formula & symmetry & case & theory & remark & result & expt. \\
\hline
orthorhombic ordered W$_{0.5}$Mo$_{0.5}$Se$_2$ & #59 & two-dimensional structure, 2 ML & hybrid DFT (HSE06) & - & calculated E$_g$ 1.70 eV & W0.5Mo0.5Se2 (monolayer, P63/mmc): optical gap 1.63 eV (monolayer, 12 K, photoluminescence) \\
hcp iridium & - & (10$\bar{1}$0) slab, 14.1 Å thick & DFT (r2SCAN) & - & average nearest-neighbor distance 2.678 Å; film thickness t from the outermost nuclear positions 12.34 Å; shortest interatomic distance 2.634 Å & - \\
Ni (nickel) & - & (001) slab, 14.1 Å thick & DFT-PBE & - & mean density of states in a window of roughly ±0.2 eV centred on E$_F$ 1.731 states/eV per atom; spin polarisation near the Fermi level -80.88 %; largest local magnetic moment (spin contribution) 0.718 μ_B & - \\
rhombohedral PtAuSn$_4$ & #166 & gallium substitutional on tin (10-fold site), sublattice concentration 1/16 & DFT-PBE & - & substitutional energy -0.27 eV & - \\
theta-Al2O3 & C2/m & - & HSE06@PBE & - & calculated largest gap near E$_F$ 6.287 eV; calculated HOMO-LUMO energy gap ΔE$_{HL}$ 6.287 eV & band gap 7.4 eV (θ) \\
delafossite CuGaO2 & R-3m & (11-20) surface, 4.5 Å film & B3LYP+D3(BJ) & - & calculated direct gap E$_g$,dir 2.287 eV & CuGaO2 (Pna21): optical gap 1.47 eV (at an unstated temperature, by diffuse reflectance, on a powder) \\
rhombohedral Ag$_3$BiSe$_3$ & #161 & - & PET-OMAD-S+D3(BJ) (machine-learned potential) & - & average volume per atom 21.5 Å³ per atom & - \\
In2Ga3P3As2 & Cm & neutral In-on-Ga antisite (next to 1 As and 3 P), 30-atom cell, from the pure elements & DFT-PBE & - & E$_{form}$ 0.32 eV & - \\
LaLuZr2O7 & Imma & - & PW91 & doubtful: it includes the strain energy of another functional's geometry & ΔE$_{mix}$ vs. Fd$\bar{3}$m La$_2$Zr$_2$O$_7$ and Fd$\bar{3}$m Lu$_2$Zr$_2$O$_7$ 5.868 meV atom⁻¹ & - \\
trigonal GeSSe & #156 & two-dimensional structure, 2 ML & hybrid DFT (HSE06) & doubtful: the step to a band edge, which was taken from another method's bands, may not hold here & ionisation energy 6.46 eV & - \\
monoclinic hafnia & #14 & neutral oxygen vacancy (3-fold site), supercell of 24 atoms & DFT (r2SCAN) & - & average outward movement of the atoms coordinating the defect site -0.021 Å; largest displacement magnitude among host-lattice atoms 0.072 Å & - \\
tetragonal ordered Hf$_{0.5}$Zr$_{0.5}$C & #123 & (110) slab, 9.4 Å thick & DFT-PBEsol & - & mean density of states in a window of roughly ±0.2 eV centred on E$_F$ 0.171 states/eV per atom & - \\
TiAl3-type VPd$_3$ & - & - & MEAM (force field) & - & average volume per atom 14.5 Å³ per atom & volume 14.34 Å³/atom (diffraction) \\
hexagonal CaHgGeSb$_2$ & #187 & scandium substitutional on calcium, sublattice concentration 1/6 & DFT-PBEsol & - & mean density of states in a window of roughly ±0.4 eV centred on E$_F$ 0.462 states/eV per atom & - \\
theophrastite (H$_2$NiO$_2$) & - & two-dimensional structure, 2 ML & r2SCAN+rVV10 & - & largest local magnetic moment (spin contribution) 1.686 μ_B & - \\
trigonal ordered GaP$_{0.5}$As$_{0.5}$ & #156 & (11$\bar{2}$0) slab, 5.9 Å thick & HSE06@PBE & - & ionisation energy 5.84 eV & - \\